DFT results

At the PBE level, Zn₂CdPAs (space group P4mm, #99) shows a volume of 21.5 Å³/atom.
According to GFN1-xTB (tight binding), Nb2SSe3 (space group P3m1) has a lowest optical phonon at the zone centre (negative if imaginary) of -37.37 cm⁻¹.
According to r2SCAN, NiCoO₂ (space group P4/mmm, #123) (remark: not the ground state) has a density of states within about 0.2 eV of the Fermi level of 0.374 states/eV per atom, a mean Fermi velocity of 1.932 10⁵ m/s, a spin polarisation near the Fermi level of -36.54 % and a largest spin moment on one atom of 2.549 μB.
According to PBEsol, ZnMgO₂ (space group P3m1, #156) (+3% biaxial strain parallel to (0001), zero out-of-plane strain) has a hole mass (harmonic mean over directions) of 0.812 m_e, an energy relative to the unstrained cell of 19.29 meV/atom and a mean in-plane stress, positive in tension of 8.399 GPa.
At the PBEsol level, an ultrathin sheet of CaH₂O₂ (keeping the CdH₂O₂ lattice) shows a hole mass (harmonic mean over directions) of 1.227 m_e.
At the LDA level, CaY2CrO6 (space group R-3) (at 4 GPa) shows a density of states within about 0.2 eV of the Fermi level of 0.548 states/eV per atom, a spin polarisation near the Fermi level of 100 % and a largest spin moment on one atom of 1.846 μB.
According to PBE, PbTiO2S (space group Pmm2) (remark: doubtful: it relaxed to a cell whose proportions differ from the given one's by over 8%) has a theoretical smallest direct gap of 1.562 eV.
At the PBE level, L11 CuPt (uniaxial strain ∥ [0001]: -2%) shows a mean transverse strain of 0.529 %.
At the MACE-MPA-0 (machine-learned potential) level, rock salt NaF (uniaxial strain ∥ [110]: +2%) shows a volume of 13.5 Å³/atom. Measurements on unstrained NaF (Fm-3m) find a volume of 12.44 Å³/atom (303 K, diffraction).
At the SevenNet-0 (machine-learned potential) level, Mo₂VN₃ (space group P6₃/mmc, #194) shows a shear modulus (Hill average) of 142.2 GPa, a Young's modulus (Hill average) of 376.3 GPa and an energy relative to the P-6m2 order of -15.00 meV/atom.
According to PBE, PbAlLa₆ (space group P4/mmm, #123) has a formation energy of -0.28 eV/atom.
At the PBEsol level, PbLiGe (space group P6₃/mmc, #194) (remark: doubtful: the cell is unstable against strain in DFT) shows an elastic constant C11 of 52.01 GPa, an elastic constant C12 of 82.20 GPa, an elastic constant C13 of 9.75 GPa, an elastic constant C33 of 89.34 GPa and an elastic constant C44 of 7.07 GPa.
According to r2SCAN, Zr₂PbSrO₆ (space group P4/mmm, #123) (keeping the SrPbTi₂O₆ lattice) (remark: doubtful) has a hole mass (harmonic mean over directions) of 0.671 m_e.
At the PBEsol level, Cu₂AuI₃ (space group P3m1, #156) (uniaxial strain ∥ [112̄0]: +2.4%) shows a mean transverse strain of -0.857 %.
At the RPBE level, paraelectric LiNbO3 (space group R-3c) (remark: doubtful: it includes the strain energy of another functional's geometry) shows a formation energy of -2.43 eV/atom. As measured, LiNbO3 (R3c) has a formation enthalpy of -1338 kJ/mol.
According to PBE, SnO₂ (space group P6₃22, #182) has a density of 3.351 g/cm³, a mean distance to the nearest neighbour of 1.951 Å, a lattice constant a of 5.765 Å, a lattice constant c of 10.38 Å and a mean distance from the Sn site to its 4 nearest neighbours of 1.959 Å. When SnO2 (cassiterite, P42/mnm) is measured, the density is 7 g/cm³ (synthetic).
At the SCAN level, Pt₇ZrSi₈ (space group Pm, #6) shows a density of states within about 0.4 eV of the Fermi level of 0.326 states/eV per atom.
At the PBEsol level, Nb₂ZrHfSi₄ (space group Pmmm, #47) (under 9 GPa pressure) shows a volume of 15.4 Å³/atom.
According to PBEsol, alpha-Rh₂As has a bulk modulus of 213 GPa.
According to optB88-vdW, PdHg2Zn (space group Pmm2) (-3% biaxial strain in the (001) plane) (remark: doubtful) has an energy relative to the unstrained cell of 8.972 meV/atom.
At the revTPSS level, ZrSiO₄ (space group Cmmm, #65) (remark: doubtful: it includes the strain energy of another functional's geometry) shows a formation energy of -2.87 eV/atom. As measured, ZrSiO4 (phase not stated) has a formation enthalpy of -2034.7 kJ/mol (298 K).
According to PBEsol, Cu2InScO4 (space group P-3m1) has a volume of 13.1 Å³/atom.
According to r2SCAN, NbVCSn (space group Pmm2, #25) (under 10 GPa pressure) has a density of states within about 0.2 eV of the Fermi level of 0.512 states/eV per atom.
According to PBEsol, PdPt₄ (space group C2/m, #12) (+1% biaxial strain parallel to (001), zero out-of-plane strain) has a density of states within about 0.2 eV of the Fermi level of 1.861 states/eV per atom, an energy relative to the unstrained cell of 5.394 meV/atom and a mean in-plane stress, positive in tension of 5.468 GPa.